First-principles data

Li2MgGeO4 in C2221
functional: DD-r2SCANH with spin-orbit coupling
computed electronic band gap: 7.93 eV
measured: Li2MgGeO4 (orthorhombic Pmn2_1, Pmn21): band gap = 5.47 eV (powder, 300 K, diffuse reflectance spectroscopy)